{"compound": "LuMn4Al8", "space_group": "I4/mmm", "method": "r²SCAN", "E_form [eV atom⁻¹]": -0.36}
{"compound": "monoclinic InSe2", "space_group": "C2/m, monoclinic", "method": "r2SCAN+rVV10", "E_form [eV atom⁻¹]": -0.51}
{"compound": "Li4Lu2O5", "space_group": "Cmmm", "method": "r²SCAN", "E_form [eV atom⁻¹]": -2.80}
{"compound": "LiMnFeF6", "space_group": "P321", "method": "r2SCAN+U", "E_form [eV atom⁻¹]": -2.88}
{"compound": "tetragonal MnNi6Zn", "space_group": "P4/mmm, tetragonal", "method": "r²SCAN", "E_form [eV atom⁻¹]": -0.15}
{"compound": "orthorhombic In2IrPr", "space_group": "Cmcm, orthorhombic", "method": "r²SCAN", "E_form [eV atom⁻¹]": -0.66}
{"compound": "orthorhombic Si5V6", "space_group": "Ibam, orthorhombic", "method": "r²SCAN", "E_form [eV atom⁻¹]": -0.57, "experiment": "formation enthalpy = -557 kJ/mol, or -0.525 eV per atom (give or take 0.021)"}
{"compound": "trigonal S2TeTl6", "space_group": "P31m, trigonal", "method": "vdW-DF-cx", "E_form [eV atom⁻¹]": -0.30}
{"compound": "monoclinic Al2Fe8Si", "space_group": "C2/m, monoclinic", "method": "r²SCAN", "E_form [eV atom⁻¹]": -0.17}
{"compound": "LiCa4B3N6", "space_group": "Im-3m", "method": "r²SCAN", "E_form [eV atom⁻¹]": -1.34}
{"compound": "orthorhombic FeIr5", "space_group": "Cmmm, orthorhombic", "method": "r²SCAN", "E_form [eV atom⁻¹]": -0.06}
{"compound": "hexagonal B6Co19Pr5", "space_group": "P6/mmm, hexagonal", "method": "r²SCAN", "E_form [eV atom⁻¹]": -0.14}
{"compound": "HfPt5P", "space_group": "P4/mmm", "method": "r²SCAN", "E_form [eV atom⁻¹]": -0.87}
{"compound": "monoclinic Sc2Si2Zn", "space_group": "C2/m, monoclinic", "method": "r²SCAN", "E_form [eV atom⁻¹]": -0.67}
{"compound": "trigonal LaO6SbTi", "space_group": "P312, trigonal", "method": "HSE", "E_form [eV atom⁻¹]": -2.70}
{"compound": "tetragonal Be3Co", "space_group": "I4/mmm, tetragonal", "method": "r²SCAN", "E_form [eV atom⁻¹]": -0.22}